compound, space group, case, method, result, expt.
MoO3, Pc, -, HSE06, calculated minimum vertical gap between the valence and conduction bands 3.39 eV, "MoO3 (orthorhombic alpha-MoO3, Pnma): smallest direct gap = 3.2 eV (nanostructure, diffuse reflectance spectroscopy)"
Ba₄ZnGaN₄, P1̄, (011̄) face, r2SCAN+rVV10, γ_surf 0.56 J/m^2, -
Mo₅P₄Te₂, R3m, -, r2SCAN+D4, bulk modulus K 88 GPa, -
MgBeC, P4/nmm, temperature: 300, Boltzmann equation in r2SCAN+rVV10, "average κ_lat (r2SCAN+vdW, 300 K) 13.8 W m-1 K-1; lowest principal lattice thermal conductivity at 300 K from the phonon Boltzmann equation with r2SCAN force constants 11.26 W m-1 K-1; κL anisotropy (max/min) at 300 K from the r²SCAN phonon BTE 1.34; mean relative phonon linewidth at 300 K (BTE, r2SCAN) 1.44 %; ratio of coherence conductivity κc to total lattice thermal conductivity κL at 300 K (BTE with the r2SCAN functional) 3.04 %", -